Calculated properties

Within r²SCAN, the neutral germanium self-interstitial (Ge(i)) in Sn3Ge3N8 (R3, rhombohedral) (supercell size: 28 atoms) is found to have a theoretical widest gap near the Fermi level of 0.417 eV and a theoretical gap between filled and empty levels of 0.417 eV.

Within optB88-vdW, Sc3InN4 (C2/m, monoclinic) is found to have a theoretical band gap of 1.00 eV.

A strontium atom occupying a potassium lattice site (Sr(K)) (site 3 of 3) in K5Cl3Br2 (R-3m, rhombohedral) (dopant: Sr, 20%) was studied in HSEsol (remark: doubtful: the moment doesn't fit the electron count, so bands are partly filled on this k-mesh), where its theoretical widest gap near the Fermi level equals 3.901 eV, its theoretical gap between filled and empty levels equals 0.000 eV, its net spin moment of the cell equals 0.753 μB and its largest spin moment on one atom equals 0.149 μB.

The (010) surface plane of GeSiN2O (Cc, monoclinic) (5.7-Å-thick slab) was studied in HSE06@PBE, where its electron affinity equals 3.97 eV.

Experimentally, bulk HfSe2 (1T, P-3m1) has a smallest direct gap of 2.02 eV (reflectivity). Within LDA, a 2D form of CdI2-type HfSe2 (2-layer) is found to have a theoretical smallest direct gap of 1.248 eV.

Within r2SCAN+D4, the (110) surface plane of CdHgTe2 (Pmc2_1, orthorhombic) (11.9-Å-thick slab) is found to have an ionization potential of 5.31 eV.

Within PBEsol, the (110) surface plane of L10 NiCu (10.5-Å-thick slab) is found to have a mean distance to the nearest neighbour of 2.440 Å, a distance between the film's outermost nuclei of 8.729 Å and a shortest distance between two atoms of 2.404 Å.

Within PBEsol, GeSi2 (Pm, monoclinic) is found to have a theoretical widest gap near the Fermi level of 0.451 eV and a theoretical gap between filled and empty levels of 0.451 eV.

The (0001) surface plane of AuAg2 (P-3m1, trigonal) (14.5-Å-thick slab) was studied in revPBE, where its work function equals 4.36 eV.

Within PBE, the (010) surface of VMnAlB2 (Amm2) (8.7 Å film) (remark: doubtful) is found to have a work function of 4.33 eV.

Ag2PdSn (P3m1) was studied in PBEsol (remark: doubtful), where its density of states within about 0.2 eV of the Fermi level equals 0.371 states/eV per atom and its mean Fermi velocity equals 6.930 10⁵ m/s.

PtPdSi2 (Pmc2_1, orthorhombic) was studied in PBEsol, where its formation energy equals -0.68 eV per atom.

In experiments on Ti2O3 (R-3c), the work function is 3.9 eV (single crystal, (10-12) face, UHV cleaved). The (0001) surface plane of corundum-type Ti2O3 (R-3c, rhombohedral) (4.6-Å-thick slab) was studied in PBE, where its work function equals 3.13 eV.

HfSnSe2Te2 (Pm, monoclinic) was studied in PBE+D3(BJ), where its volume equals 28.5 Å³ per atom.

Within r²SCAN, a neutral Hf interstitial in HfTiO4 (Pmc21) (24-atom cell, from the pure elements) is found to have a formation energy of 0.99 eV.

In the lab, bulk CuInSe2 (chalcopyrite, I-42d) shows a band gap of 1.0 eV (298 K). The (110) surface plane of chalcopyrite CuInSe2 (I-42d, tetragonal) (6.1-Å-thick slab) was studied in LDA, where its theoretical band gap equals 0.64 eV.

Within HSE06@PBE, a sheet of HfSSe (P2/m) (1 layer) is found to have a theoretical band gap of 1.39 eV.

Within r²SCAN, the (110) surface plane of fluorite-type SrF2 (8.2-Å-thick slab) is found to have a theoretical band gap of 6.36 eV.

The (110) surface plane of Cs2Ga2Br3Cl3 (Fmm2, orthorhombic) (15.0-Å-thick slab) was studied in LDA (remark: doubtful: it includes the strain energy of another functional's geometry), where its surface energy equals 0.26 J/m².

Within RPBE, Al4AsP3 (P-43m, cubic) is found to have a hole mass (harmonic mean over directions) of 0.319 m_e.

Within PW91, Ga2NP (P3m1, trigonal) (remark: doubtful: it includes the strain energy of another functional's geometry) is found to have a formation energy of -0.14 eV per atom.

Within PET-OMat-S (machine-learned potential), GaPb2Sn2 (P2/c, monoclinic) is found to have a lowest optical phonon at the zone centre (negative if imaginary) of 20.59 cm⁻¹.

Within r²SCAN, Mg substituting for Ag in AgCuIn4 (I422) (12.5% Mg) (remark: doubtful) is found to have a density of states within about 0.4 eV of the Fermi level of 0.394 states/eV per atom.

A neutral monovacancy (V(Li)) in bcc Li (supercell size: 54 atoms) was studied in WC, where its density of states within about 0.4 eV of the Fermi level equals 0.478 states/eV per atom.

A neutral mercury vacancy (V(Hg)) in CdHgSTe (R3m, rhombohedral) (supercell size: 28 atoms) was studied in PBEsol, where its mean outward shift of the defect site's first shell of neighbours equals -0.059 Å and its largest shift of a host atom equals 0.316 Å.

The (10-10) surface of Al2Cu (P-3m1) (10.0 Å film) was studied in EAM (force field), where its surface energy equals 1.24 J/m².

Within LDA, an antimony atom occupying a silicon lattice site (Sb(Si)) (site 1 of 2) in TiSiC2 (P3m1, trigonal) (1/8 substitution) is found to have a net spin moment of the cell of 0.999 μB and a largest spin moment on one atom of 0.128 μB.

The (11-20) surface plane of CuAl3 (R-3m, rhombohedral) (5.7-Å-thick slab) was studied in SevenNet-0 (machine-learned potential), where its surface energy equals 0.88 J/m².

Within PBEsol, TiTa2Al9 (C2/m) is found to have a volume of 15.6 Å³ per atom.

The (100) surface of Mo2Re (Fmmm) (6.2 Å film) was studied in PET-OMAD-S (machine-learned potential), where its surface energy equals 3.38 J/m².

CsHSeO4 (P2_1/c, monoclinic) was studied in SevenNet-0 (machine-learned potential), where its volume equals 19.4 Å³ per atom.

Experiment gives the (110) surface of GaP (F-43m) a surface energy of 1.9 J/m² (zinc-blende, (110) face). The (110) surface of zinc-blende GaP (F-43m) (15.4 Å film) was studied in r²SCAN (remark: doubtful: it includes the strain energy of another functional's geometry), where its surface energy equals 0.91 J/m².